PBE gives TaVO₄ (Cmc2₁) (remark: doubtful) an orientationally averaged effective hole mass (harmonic average) of 6.195 m0.
LDA predicts that a sheet of ReWNbS₆ has an E_vac − E_VBM of 5.98 eV.
r2SCAN+rVV10 predicts that Pb3ZrTi2O9 (Cmm2) (+6.75% shear strain between [010] and [100]) (remark: doubtful) has an electron effective mass of 1.26 m0.
PBEsol predicts that L10 CuAu has a cell volume per atom of 14.4 A^3/atom. Experiment gives it a volume of 14.39 Å³/atom (diffraction).
SevenNet-l3i5 (machine-learned potential) predicts that B2 ScAl (Pm-3m) has a formation enthalpy of -0.47 eV per atom.
PBE predicts that PdCs₃F₅ (P4/mbm) has a cell volume per atom of 24.4 A^3/atom.
B3LYP predicts that anatase HfO₂ has a computed E_g^dir of 6.682 eV. Measurements on HfO2 (phase not stated) find a smallest direct gap of 5.9 eV.
PBEsol predicts that CdZn3O4 (P3m1) (-1.5% biaxial strain in the (0001) plane) has a lattice strain Δd/d_0 of the (0001) planes of 1.407 %.